Computed values

Task: estimate the rev-vdW-DF2 result for SnGe3Se3Te [Pm] ((001) in-plane biaxial strain of -1.2%).
Answer: volume 25.5 Å³/atom

Q: What does PET-OMat-S (machine-learned potential) give for Ca2CuGa3Al4 [P-4m2]?
A: The volume is 19.7 Å³/atom.

In the lab, unstrained Ag2CO3 (P21/m) shows a volume of 12.57 Å³/atom (diffraction).
Task: estimate the r2SCAN meta-GGA result for Ag2CO3 [P21/m] (uniaxial [100] strain of -0.75%).
Answer: volume 12.5 Å³/atom

In experiments on unstrained HgS (F-43m), the volume is 25.05 Å³/atom (diffraction).
Q: What does WC give for metacinnabar (HgS) (uniaxial [111] strain of -1.2%)?
A: The volume is 25.6 Å³/atom.

Q: What does r2SCAN meta-GGA give for WVO4 [I41md]?
A: The volume is 10.5 Å³/atom.

Q: What does r2SCAN meta-GGA give for TaNi3AlGa [Pmm2]?
A: The volume is 12.5 Å³/atom.

Q: What does DFT (PBEsol) give for MgZnHg4Te6 [Cm]?
A: The volume is 33.2 Å³/atom.

Q: What does DFT (PBEsol) give for Sc2In2P3F3 [C2] (uniaxial [010] strain of +3%)?
A: The volume is 20.0 Å³/atom.

Q: What does r²SCAN+rVV10 give for MoW2Se4Te2 [P3m1]?
A: The volume is 22.9 Å³/atom.

Task: estimate the DFT (PBEsol) result for Mg2InVO6 [R3].
Answer: volume 10.6 Å³/atom

Q: What does EAM (force field) give for TaMo2W3Al2 [C2]?
A: The volume is 16.9 Å³/atom.

Q: What does PET-OMat-S (machine-learned potential) give for In4Pd6SnPb [C2/m] ((100) in-plane biaxial strain of +0.5%)?
A: The volume is 19.0 Å³/atom.

In experiments on CO2 (Pa-3) at ambient pressure, the volume is 14.82 Å³/atom (150 K, diffraction).
Q: What does rVV10 give for CO2 [Pnma] (at 1 gigapascals)?
A: The volume is 13.0 Å³/atom.

Measurements on YRu3B2 (P6/mmm) find a volume of 13.13 Å³/atom (diffraction).
Q: What does MS-B86bl give for YRu3B2 [P6/mmm]?
A: The volume is 13.1 Å³/atom.

In experiments on C16H6Cl2N4 (P21/c) at ambient pressure, the volume is 11.69 Å³/atom (296 K, diffraction).
Task: estimate the DFT-LDA result for C16H6Cl2N4 [P21/c] (at 4 gigapascals).
Answer: volume 8.9 Å³/atom

As measured, CuNb2O6 (Pbcn) has a volume of 11.26 Å³/atom (diffraction).
Q: What does PET-OMat-S (machine-learned potential) give for CuNb2O6 [C2/m] (remark: not the ground state)?
A: The volume is 12.7 Å³/atom.